Simulation summary

According to PBE+D3, BaH2 [Pnma] has a volume of 17.9 Å³/atom. Experimentally, it has a volume of 18.54 Å³/atom (diffraction).
According to BEEF-vdW, rock-salt ThC [Fm-3m] has a volume of 19.2 Å³/atom.
According to r2SCAN+D3, Ce6Si4S17 [P-1] has a volume of 23.3 Å³/atom. In the lab, Ce6Si4S17 (P-1) shows a volume of 23.41 Å³/atom (diffraction).
According to r2SCAN0, A15 V3Sn has a volume of 16.7 Å³/atom. In experiments on it, the volume is 15.23 Å³/atom (diffraction).
At the r2SCAN level, cubic SrCl2 shows a volume of 28.5 Å³/atom. In the lab, it shows a volume of 28.30 Å³/atom (diffraction).
At the r2SCAN0 level, orthorhombic SiP [Cmc2_1] shows a volume of 21.8 Å³/atom. In the lab, it shows a volume of 20.64 Å³/atom (293 K, diffraction).
At the HSE06+D3 level, alpha-Ti [P63/mmc] shows a volume of 16.1 Å³/atom. Measurements on it find a volume of 17.66 Å³/atom (diffraction).
At the PBE0 level, pyrite FeS2 [Pa-3] shows a volume of 13.3 Å³/atom. As measured, it has a volume of 13.25 Å³/atom (295 K, diffraction).
According to HSE06, TiBe12 [I4/mmm] has a volume of 8.5 Å³/atom.
At the HSE06 level, RhSb3 [Im-3] shows a volume of 24.8 Å³/atom. In the lab, it shows a volume of 24.59 Å³/atom (diffraction).
According to r2SCAN, K [Im-3m] has a volume of 76.4 Å³/atom. Measurements on K (Im-3m) find a volume of 75.62 Å³/atom (diffraction).
According to BLYP, A15 V3Ga has a volume of 14.2 Å³/atom.
At the PBE level, vacancy-ordered double perovskite Rb2SnBr6 [Fm-3m] shows a volume of 37.0 Å³/atom.
According to SCAN, wurtzite CdSe has a volume of 28.6 Å³/atom. Experiment gives it a volume of 28.05 Å³/atom (diffraction).
At the PBE0 level, LuAu2 [I4/mmm] shows a volume of 20.0 Å³/atom.
According to PBE, GdScS3 [Pnma] has a volume of 21.7 Å³/atom. As measured, it has a volume of 21.24 Å³/atom (diffraction).
According to B3LYP, vacancy-ordered double perovskite Cs2TeI6 has a volume of 52.9 Å³/atom.
At the revPBE+D3 level, Heusler Rh2MnSn shows a volume of 14.8 Å³/atom. In the lab, it shows a volume of 15.27 Å³/atom (diffraction).
According to r2SCAN, BaGa4Se7 [Pc] has a volume of 26.9 Å³/atom. Experimentally, BaGa4Se7 (Pc) has a volume of 26.01 Å³/atom (93 K, diffraction).
At the r2SCANh level, cubic KZnF3 shows a volume of 13.2 Å³/atom. Measurements on it find a volume of 13.29 Å³/atom (diffraction).
According to PBE+D3, α-Bi2O3 [P21/c] has a volume of 16.5 Å³/atom. As measured, Bi2O3 (P21/c) has a volume of 16.51 Å³/atom (diffraction).
According to r2SCAN0, delta-Er2S3 [P2_1/m] has a volume of 23.0 Å³/atom. Measurements on it find a volume of 22.95 Å³/atom (diffraction).
According to LDA, ErSi2 [P6/mmm] has a volume of 17.6 Å³/atom.
At the revPBE level, C15 ZrCo2 shows a volume of 14.0 Å³/atom. Experiment gives ZrCo2 (Fd-3m) a volume of 13.89 Å³/atom (diffraction).
According to r2SCAN+rVV10, Ta2NiS5 [Cmcm] has a volume of 19.7 Å³/atom.
At the r2SCAN0 level, CsGdZnTe3 [Cmcm] shows a volume of 37.4 Å³/atom. In experiments on it, the volume is 35.98 Å³/atom (153 K, diffraction).
At the BLYP level, α-Na2B4O7 [P-1] shows a volume of 12.2 Å³/atom. Experimentally, it has a volume of 10.13 Å³/atom (diffraction).
At the vdW-DF2 level, spinel Ag2MoO4 shows a volume of 15.9 Å³/atom. As measured, it has a volume of 14.45 Å³/atom (298 K, diffraction).
At the HSE06 level, MnP-type IrSi [Pnma] shows a volume of 13.9 Å³/atom. When IrSi (Pnma) is measured, the volume is 13.99 Å³/atom (diffraction).
At the RPBE level, pyrite-type SiAs2 shows a volume of 19.3 Å³/atom. In experiments on it, the volume is 18.21 Å³/atom (diffraction).
At the PBE0 level, inverse spinel CoGa2O4 [Imma] shows a volume of 10.2 Å³/atom.
According to BEEF-vdW, RuO2 [Pa-3] has a volume of 9.8 Å³/atom. Measurements on RuO2 (P42/mnm) find a volume of 10.46 Å³/atom (diffraction).